First-principles data

Q: What does optB88-vdW give for a 2D sheet of W2S3Se (Cm) (layer number N = 1)?
A: The calculated band gap is 1.76 eV.

Task: estimate the r²SCAN+rVV10 result for Ga3Al2AsSb4 (Cm).
Answer: calculated band gap 0.98 eV

Task: estimate the rev-vdW-DF2 result for ZrMoSe2Te2 (Cm).
Answer: calculated band gap 0.00 eV

Task: estimate the r²SCAN+rVV10 result for a 2D sheet of Bi2BrI5 (Cm) (2 layers thick).
Answer: calculated band gap 2.69 eV

Q: What does GGA-PBE give for cubic potassium hexafluorosilicate?
A: The calculated band gap is 7.19 eV.
As measured, it has an optical gap of 9.6 eV (powder, 7.3 K, exciton peak in synchrotron VUV luminescence excitation spectrum).

Q: What does GGA-PBE give for Na2HCl (11-20) (R-3m) (5.6 Å thick film)?
A: The calculated band gap is 3.04 eV.

Q: What does PBE0@PBE give for SnGeO4 (100) (Cmmm) (16.3 Å thick film)?
A: The calculated band gap is 2.74 eV.

Task: estimate the LDA (VWN) result for a sheet of SnBiSbSe4 (R3m) (1 layer).
Answer: calculated band gap 0.52 eV